crystal & symmetry & lab value & theory & remark & result \\
\hline
orthorhombic NaBF4 & - & a = 6.837, b = 6.262, c = 6.792 Å (diffraction, on the paper's own axes) & PBE & - & cell length a 6.973 Å; cell parameter along the b axis 6.346 Å; c-axis length 6.953 Å \\
RhLa & Cmcm & - & vdW-DF2 & - & cell length a 4.101 Å; cell parameter along the b axis 11.635 Å; c-axis length 4.427 Å \\
Mn2SrAs2 & P-3m1 & a = 4.306, c = 7.315 Å (X-ray diffraction) & r2SCAN & - & cell length a 4.293 Å; c-axis length 7.276 Å \\
RbH3Se2O6 & P212121 & a = 5.919, b = 6.252, c = 17.951 Å (diffraction, on the paper's own axes) & HSEsol & - & cell length a 5.906 Å; cell parameter along the b axis 6.254 Å; c-axis length 17.674 Å \\
Heusler SnMnNi2 & - & a = 6.057 Å (Cu2MnAl type) & RPBE & - & cell length a 6.121 Å \\
skutterudite CoAs3 & Im-3 & a = 8.2 Å (skutterudite) & revTPSS & - & cell length a 8.164 Å \\
rutile MnF2 & P42/mnm & a = 4.873, c = 3.31 Å (tetragonal, distorted rutile) & PBEsol & - & cell length a 4.857 Å; c-axis length 3.275 Å \\
BaLiB9O15 & R-3c & a = 10.964, c = 17.033 Å (293 K, diffraction) & PBEsol & - & cell length a 10.995 Å; c-axis length 17.183 Å \\
rock salt SrSe & Fm-3m & a = 6.24 Å (NaCl type) & AM05 & - & cell length a 6.228 Å \\
skutterudite Os4LaSb12 & - & a = 9.303 Å (X-ray diffraction) & rVV10 & - & cell length a 9.536 Å \\
Co3V & P63/mmc & a = 5.032, c = 12.27 Å (diffraction) & r2SCAN & - & cell length a 4.978 Å; c-axis length 12.136 Å \\
RbAuCl4 & C2/c & b = 5.902 Å (crystal structure determination, on the paper's own axes) & B3LYP & - & cell length a 12.930 Å; cell parameter along the b axis 6.118 Å; c-axis length 10.546 Å; crystallographic angle β 102.35 ° \\
1:2 ordered perovskite Nb2MgBa3O9 & - & a = 5.774, c = 7.087 Å (diffraction) & r2SCAN0 & - & cell length a 5.752 Å; c-axis length 7.061 Å \\
Laves phase Bi2Cs & Fd-3m & a = 9.746 Å (C15) & B3LYP & - & cell length a 10.012 Å \\
V2CaO6 & C2/m & a = 10.049, b = 3.671, c = 7.033 Å (powder XRD, on the paper's own axes) & PBE0 & it relaxed far from the starting structure & cell length a 10.699 Å; cell parameter along the b axis 3.632 Å; c-axis length 7.137 Å; crystallographic angle β 100.93 ° \\
alpha-InCl & - & a = 12.368 Å (cubic) & AM05 & - & cell length a 12.275 Å \\
cotunnite-type SnCl2 & Pnma & a = 7.793, b = 4.43, c = 9.207 Å (diffraction, on the paper's own axes) & SCAN & - & cell length a 7.968 Å; cell parameter along the b axis 4.311 Å; c-axis length 9.462 Å \\
rhombohedral Sb2Te3 & R-3m & a = 4.264, c = 30.424 Å & HSEsol & - & cell length a 4.244 Å; c-axis length 30.526 Å \\
antifluorite K2O & - & a = 6.449 Å (antifluorite) & r2SCAN+rVV10 & - & cell length a 6.323 Å \\
KB3O5 & P21/c & - & revPBE & - & cell length a 9.803 Å; cell parameter along the b axis 6.786 Å; c-axis length 21.568 Å; crystallographic angle β 93.73 ° \\
β-PbO2 & - & a = 4.93, c = 3.37 Å (rutile) & rev-vdW-DF2 & - & cell length a 5.034 Å; c-axis length 3.448 Å \\
CsOH & Cmc21 & - & rev-vdW-DF2 & - & cell length a 4.334 Å; cell parameter along the b axis 11.361 Å; c-axis length 4.441 Å \\
MnCsBr3 & P63/mmc & a = 7.609 Å (CsNiCl3 type) & PBE & - & cell length a 7.829 Å; c-axis length 6.514 Å \\
wurtzite MgTe & - & a = 4.54, c = 7.39 Å (wurtzite, 298 K) & revPBE & - & cell length a 4.650 Å; c-axis length 7.563 Å \\
zircon-type VHoO4 & - & a = 7.06, c = 6.25 Å (diffraction) & r2SCAN & - & cell length a 7.091 Å; c-axis length 6.258 Å \\
Cd4As2I3 & Pa-3 & a = 12.993 Å (diffraction) & LAK & - & cell length a 13.444 Å \\
Pt5Se4 & P21/c & a = 6.577, b = 4.61, c = 11.122 Å (X-ray diffraction, on the paper's own axes) & HSE06 & - & cell length a 6.581 Å; cell parameter along the b axis 4.643 Å; c-axis length 11.150 Å; crystallographic angle β 102.02 ° \\
MnGeP2 & I-42d & - & LDA & - & cell length a 5.227 Å; c-axis length 10.215 Å \\
ZrB12 & Fm-3m & a = 7.388 Å (D2_f (UB12 type)) & revTPSS & - & cell length a 7.368 Å \\
half-Heusler ZnLiP & - & a = 5.779 Å (MgAgAs type) & AM05 & - & cell length a 5.671 Å \\
spinel Sn3N4 & Fd-3m & a = 9.037 Å (powder, neutron diffraction) & PBE0 & - & cell length a 8.996 Å \\
L12 Pt3Tm & - & a = 4.04 Å (X-ray powder diffraction) & rev-vdW-DF2 & - & cell length a 4.064 Å \\